Simulation summary

formula; symmetry; case; functional; remark; result; lab value
BaCaS2; R-3m; (0001) biaxial strain, ε = -0.8%; PET-MAD-S 1.6 (machine-learned potential); -; softest optical mode frequency at q = 0 (negative if unstable) 108.8 1/cm; -
IrRh3; P4/mmm; -; HSE06; doubtful: it includes the strain energy of another functional's geometry; E_form 0.00 eV atom⁻¹; -
AgZn2AlS4; I-42m; -; DD-r2SCANH; -; computed bandgap 3.65 eV; -
Ga4Al2N4SbP; Cm; +3% biaxial strain in (100), no Poisson relaxation; HSE06; -; computed bandgap 0.00 eV; -
Ti4Fe; I4/m; -0.8% biaxial strain in the (001) plane; EAM (force field); -; softest optical mode frequency at q = 0 (negative if unstable) 140.7 1/cm; -
2H-CuAlO2; P63/mmc; at 4 GPa; rigid-ion Morse (force field); -; V/N 9.6 Å^3/atom; CuAlO2 (P63/mmc) at ambient pressure: volume 9.99 Å³/atom (diffraction)
IrPt5; C2/m; -; r2SCAN+SOC; -; mean density of states in a window of roughly ±0.2 eV centred on EF 1.431 states/eV per atom; -
Hg2BeSSe2; P3m1; -; r2SCAN; without LO-TO splitting; maximum zone-center phonon frequency (no LO-TO splitting) 603 1/cm; -
SiGe; Pmma; (010) biaxial strain, ε = +3%; Tersoff (force field); -; V/N 22.2 Å^3/atom; -
Sr2Cu; I4/mcm; -; r2SCAN; -; "mean density of states in a window of roughly ±0.2 eV centred on EF 0.791 states/eV per atom; direction-averaged ωp 3.595 eV; Drude ħω_p (ab-plane component) 3.537 eV; Drude ħω_p (c-axis component) 3.709 eV; bulk resistivity × MFP, directional mean 19.28 10⁻¹⁶ Ω m²; in-plane ρ0 × λ (⊥ c) 19.86 10⁻¹⁶ Ω m²"; -
TaRu2Al3; P4mm; -; MACE-MPA-0 (machine-learned potential); -; "elastic tensor component C44 111.5 GPa; polycrystalline Poisson's ratio ν (Hill average) 0.281; polycrystalline P-wave velocity 6.074 km s⁻¹; vt (polycrystal) 3.350 km s⁻¹; Debye temperature from elastic constants 454.3 K"; -
InGaSTe; P-3m1; -; HISS+SOC; -; computed bandgap 0.44 eV; -
Cd6Zn2Se5Te3; P3m1; -; PBEsol; -; bulk modulus 49 GPa; -
β-HgS; F-43m; +3% biaxial strain in (001), no Poisson relaxation; LDA+SOC; -; "elastic strain energy 18.05 meV atom⁻¹; mean in-plane stress (negative in compression) 3.748 GPa"; -
YLaInSn; F-43m; -; BEEF-vdW; -; V/N 29.3 Å^3/atom; -
AlInGa2O4F4; Amm2; -; SevenNet-0 (machine-learned potential); -; "max. Γ phonon freq. (computed cell) 712.2 1/cm; ΔH_mix relative to AlGa3O4F4 (P3m1) and AlIn3O4F4 (P3m1) 27.33 meV atom⁻¹"; -
K2TeI4; I4/mmm; -; r2SCAN; -; "lattice parameter a 8.347 Å; length of lattice vector c 9.063 Å; density 3.752 g/cm³; average nearest-neighbor distance 3.193 Å"; -
Bi2S2BrI; Pmm2; -; LDA; doubtful: it relaxed to a cell whose proportions differ from the given one's by over 8%; harmonic average of the effective mass of holes over crystal directions 0.376 m₀; -
TaCo5; Cmmm; -; PBEsol+DMFT; -; "maximum long-time d-shell magnetic moment in the paramagnetic phase 0.553 Bohr magnetons; largest equal-time local magnetic moment of any d shell 1.541 Bohr magnetons; mass enhancement factor 1.822"; -
LiScNiSn; F-43m; -; MACE-MPA-0+D3(BJ) (machine-learned potential); -; softest optical mode frequency at q = 0 (negative if unstable) 181.7 1/cm; -
CaPdGa2Si; Imm2; -; HSE06; -; mean density of states in a window of roughly ±0.2 eV centred on EF 0.259 states/eV per atom; -
Ga2AlPAs2; I-4m2; (001) biaxial strain, ε = +0.8%; PET-OMAD-S (machine-learned potential); -; V/N 22.1 Å^3/atom; -
RbK2InCl4; P2/m; -; HSE06+BSE; -; "binding energy Eb of the lowest-energy direct exciton 1.070 eV; energy of the lowest optically active exciton 3.344 eV; refractive index n at 589 nm with electron-hole interaction 1.982"; -
Na2LaBiTe2S2; P2/m; -; WC; doubtful; electron effective mass 0.22 m₀; -